DFT results

According to PET-OMat-S (machine-learned potential), rhombohedral GeTe (remark: without LO-TO splitting) has a highest zone-center phonon of 147 cm⁻¹. As measured, it has a highest zone-centre phonon of 123 cm⁻¹ (Raman).
At the DFT (PBEsol) level, ordered Sr0.5Ca0.5RuO3 in I-42m (at 12 GPa) shows a volume of 10.9 Å³ per atom.
At the r2SCAN meta-GGA level, Zr2SbN2 in I4/mmm (at 2 GPa) (remark: without LO-TO splitting) shows a highest zone-center phonon of 706 cm⁻¹.
At the rev-vdW-DF2 level, MgCuO2 in Amm2 shows a volume of 10.4 Å³ per atom.
At the DFT (PBEsol) level, W2MoCrC4 in Cm shows a volume of 9.8 Å³ per atom.
At the mBJ level, ordered InAl0.5Ga0.5O3 in R3 (-2% biaxial strain in the (0001) plane) shows a theoretical band gap of 4.01 eV.
At the HSE06 hybrid DFT level, a sheet of Sc2Te3 (+2% uniaxial strain along a shortest lattice vector, other dimensions held) shows an electron affinity of 4.44 eV.
At the PET-OMat-S (machine-learned potential) level, Ru2Co5Ni in P4/mmm shows a bulk modulus of 177 GPa.
According to DFT (PBE), θ-Al2O3 (+1% biaxial strain in the (001) plane) has a theoretical smallest direct gap of 4.597 eV. Measurements on unstrained Al2O3 (α, R-3c) find a band gap of 8.8 eV (300 K).
According to DFT (PBE), ordered In0.75Al0.25P0.5As0.5 in R3m (-0.75% uniaxial strain along [1-100]) has an electron effective mass of 0.03 electron masses.
At the DFT (PBEsol) level, LaYO3 in P3m1 (+3% biaxial strain in the (0001) plane, other dimensions held) (remark: without LO-TO splitting) shows a highest zone-center phonon of 480 cm⁻¹.
According to rev-vdW-DF2, SnZnO2 in Cmc2_1 (at 1 GPa) has a hole mass (harmonic mean over directions) of 0.669 m_e.
At the DFT (PBE) level, ordered Cd0.75Zn0.25Se0.5Te0.5 in P3m1 (-1.5% uniaxial strain along [0001]) shows an energy relative to the unstrained cell of 1.247 meV/atom and a uniaxial stress, positive in tension of -0.852 GPa.
At the rVV10 level, NbWSe3Te in P3m1 shows a volume of 23.5 Å³ per atom.
At the TPSS level, Rb2S3 in Cmc21 shows a hole mass (harmonic mean over directions) of 3.312 m_e.
At the DFT-LDA level, SnGeO4 in Cmmm (+3% uniaxial strain along [001]) shows a theoretical band gap of 1.01 eV.
At the DFT (PBEsol) level, BiSc3N4 in C2/m (on the lattice of YSc3N4) shows an electron effective mass of 0.52 electron masses.
According to DFT (PBE), Sc5NiSb9 in P4/n has a volume of 23.7 Å³ per atom.
According to MACE-MPA-0+D3(BJ) (machine-learned potential), ZrPtS4 in P2/m has a bulk modulus of 51 GPa.
At the DFT (PBE) level, zinc-blende AlP in F-43m shows a mean electronic relative permittivity of 8.140, a long-wavelength refractive index (mean over directions) of 2.853 and a birefringence (extraordinary less ordinary index) of 0.000. Experimentally, AlP (F-43m) has an electronic permittivity of 7.54 and a refractive index of 3 (zincblende, at 500 nm).
At the DFT (PBEsol) level, LiNbO3-type LiTaO3 (+2% uniaxial strain along [11-20]) shows a lattice constant a of 5.162 Å, a lattice constant c of 13.71 Å, a density of 7.351 g/cm³, a mean distance to the nearest neighbour of 1.950 Å, a shortest distance from O to its first shell of neighbours of 1.921 Å and a longest distance from O to its first shell of neighbours of 2.321 Å. Experiment gives unstrained LiTaO3 (R3c) a = 5.153, c = 13.767 Å (powder XRD). Experiment gives unstrained LiTaO3 (trigonal, R3c) a density of 7.45 g/cm³ (single crystal, 298 K).
According to MACE-MPA-0 (machine-learned potential), CsCl-type SiCo in Pm-3m has a volume of 10.4 Å³ per atom.
At the r²SCAN+SOC level, AuCu3-type LaPd3 shows a bulk modulus of 119 GPa.
According to rev-vdW-DF2, Sn4Se3Te in Pm has a formation energy of -0.42 eV per atom.
According to MACE-MPA-0 (machine-learned potential), ordered Sn0.6Si0.4 in R3m has a volume of 28.8 Å³ per atom.
At the MACE-MPA-0 (machine-learned potential) level, Y2HfTiO7 in Cm shows a shear modulus (Hill average) of 35.77 GPa, a Young's modulus (Hill average) of 97.15 GPa, a Poisson's ratio (Hill average) of 0.358, a longitudinal speed of sound in a polycrystal of 5.749 km/s, a transverse speed of sound in a polycrystal of 2.705 km/s and an elastic Debye temperature of 360.2 K.
At the r2SCAN meta-GGA level, BeIBr in Ima2 shows a theoretical smallest direct gap of 5.217 eV.
According to DFT-LDA, cubic perovskite CsCdF3 in Pm-3m (+3% biaxial strain in the (111) plane, other dimensions held) has a theoretical smallest direct gap of 4.050 eV.
According to HSE06@PBE, ordered In0.25Ga0.75Te0.5Se0.5 in P3m1 has a theoretical smallest direct gap of 0.863 eV.
At the Stillinger-Weber (force field) level, ordered Cd0.5Hg0.5S0.5Se0.5 in P3m1 (-1.6% uniaxial strain along [0001]) shows a volume of 26.2 Å³ per atom.
According to DFT (PBEsol), ordered Hf0.5Zr0.5O2 in I4_1/a has a density of 8.420 g/cm³, a mean distance to the nearest neighbour of 2.064 Å, a lattice constant a of 5.054 Å, a lattice constant c of 10.31 Å and a shortest distance from Zr to another atom of 2.060 Å.
According to DFT (PBEsol), Co2GeS2Se in P2_1 has a formation energy of -0.49 eV per atom.